DFT results

A (10$\bar{1}$0) slab of Y$_6$RuSb$_2$ (space group P$\bar{6}$2m, hexagonal) (slab thickness = 21.1 Å) was studied in DFT (PBEsol), where its DOS near E$_F$ (about ±0.2 eV) equals 1.012 states/eV per atom.
rock-salt CaO (space group Fm$\bar{3}$m, cubic) was studied in HSE06 hybrid DFT, where its a-axis lattice constant equals 4.798 Å. Experimentally, it has a = 4.81 Å (powder, X-ray diffraction).
Within rVV10, a freestanding sheet of Nb$_2$W$_2$O$_{11}$ (space group R$\bar{3}$m, rhombohedral) (1L nanosheet) is found to have an energy of cleavage of 0.57 J m⁻².
A (010) slab of WCo$_5$Pt$_6$ (space group Cmmm, orthorhombic) (slab thickness = 17.0 Å) was studied in HSE06 hybrid DFT, where its total magnetic moment per atom equals 0.95 μB/atom.
Within GW (G0W0@r²SCAN), Zn$_3$CdGe$_4$N$_8$ (space group P1, triclinic) is found to have a computed energy band gap of 2.96 eV.
TaV$_2$Mn$_3$ (space group P4/mmm, tetragonal) was studied in AM05, where its DOS near E$_F$ (about ±0.4 eV) equals 0.534 states/eV per atom.
AuIn$_2$ (space group Fm$\bar{3}$m, cubic) was studied in HSE06 hybrid DFT, where its DOS near E$_F$ (about ±0.4 eV) equals 0.280 states/eV per atom.
A (110) slab of Hf$_2$ZnSi (space group P2$_1$/m, monoclinic) (slab thickness = 8.9 Å) was studied in BEEF-vdW, where its DOS near E$_F$ (about ±0.2 eV) equals 0.745 states/eV per atom.
The neutral Mo vacancy in VMo (space group Fd$\bar{3}$m, cubic) (32-atom supercell, V-rich conditions) was studied in r²SCAN+D3(BJ), where its formation energy E$_f$ equals 3.81 eV.
The neutral W vacancy (next to 3 Ag and 9 Al) in W$_2$AgCuAl$_8$ (space group P312, trigonal) (simulation box of 36 atoms) was studied in r2SCAN meta-GGA, where its DOS near E$_F$ (about ±0.4 eV) equals 0.425 states/eV per atom.
Within rev-vdW-DF2, W-site Hf in WAlO$_4$ (space group C2/m, monoclinic) (sublattice concentration 1/8) is found to have a computed largest energy gap near the Fermi level of 1.021 eV and a computed gap between the highest occupied and lowest unoccupied levels of 1.021 eV.
Hf-site Ta (6-fold site) in Hf$_{10}$VSnSb$_4$ (space group C2, monoclinic) (sublattice concentration 1/20) was studied in HSE06 hybrid DFT, where its DOS near E$_F$ (about ±0.4 eV) equals 0.567 states/eV per atom.
Within r2SCAN meta-GGA, a (11$\bar{2}$0) slab of CoAgCu$_5$ (space group R3m, rhombohedral) (slab thickness = 5.2 Å) is found to have an E$_{surf}$ of 1.58 J m⁻².
The (100) surface of BeAg2SnS4 (space group I-4) (8.4 Å film) was studied in r²SCAN+D3(BJ) (remark: doubtful: it includes the strain energy of another functional's geometry), where its E$_{surf}$ equals 0.98 J m⁻².
Within r2SCAN meta-GGA, a (110) slab of Rh$_2$PdZn$_3$ (space group P4/mmm, tetragonal) (slab thickness = 8.4 Å) (remark: doubtful) is found to have a DOS near E$_F$ (about ±0.2 eV) of 0.499 states/eV per atom.
Ba3In2As3P (space group Cm) was studied in HSE06 hybrid DFT, where its E$_f$ equals -0.95 eV per atom.
Within r2SCAN meta-GGA, Te-site Sb in MgZn$_3$Se$_3$Te (space group P3m1, trigonal) (sublattice concentration 1/4) is found to have an a-axis lattice constant of 4.112 Å, a c of 13.66 Å, an average distance from the dopant site to its 4 nearest neighbors of 2.576 Å and a change in cell volume per atom of -0.335 %.
Na2InRhO4 (space group P2/m) was studied in HSE06 hybrid DFT, where its computed largest energy gap near the Fermi level equals 3.057 eV and its computed gap between the highest occupied and lowest unoccupied levels equals 3.057 eV.
Within HSE06 hybrid DFT, SrV$_2$P$_4$O$_{14}$ (space group P$\bar{1}$, triclinic) is found to have a computed gap between the highest occupied and lowest unoccupied levels of 3.146 eV and a maximum local spin moment of 1.648 Bohr magnetons.
Within HSE06 hybrid DFT, vanadium-site Sc in wolframite-type InVO$_4$ (space group P2/c, monoclinic) (sublattice concentration 1/4) is found to have a substitutional energy of 1.50 eV.
Within HSE06+D3, ZrBr$_2$I$_2$ (space group C2/c, monoclinic) is found to have an average Br nearest-neighbor distance of 2.475 Å.
Within DFT (PBEsol), neutral Ti on the Ni site in Ti$_2$PtNiCu$_2$Al$_2$ (space group P$\bar{4}$m2, tetragonal) (32-atom supercell, referenced to the pure elements) is found to have a formation energy E$_f$ of 2.04 eV.
Within rVV10, I substituting for Se in Ge2S3Se (space group Cm) (16.7% I) (remark: doubtful: the moment doesn't fit the electron count, so bands are partly filled on this k-mesh) is found to have a net spin magnetisation per cell of 0.761 Bohr magnetons and a maximum local spin moment of 0.092 Bohr magnetons.
Within r2SCAN meta-GGA, a (100) slab of TaNb$_2$Mo$_3$ (space group Pmma, orthorhombic) (slab thickness = 9.1 Å) is found to have an E$_{surf}$ of 2.61 J m⁻².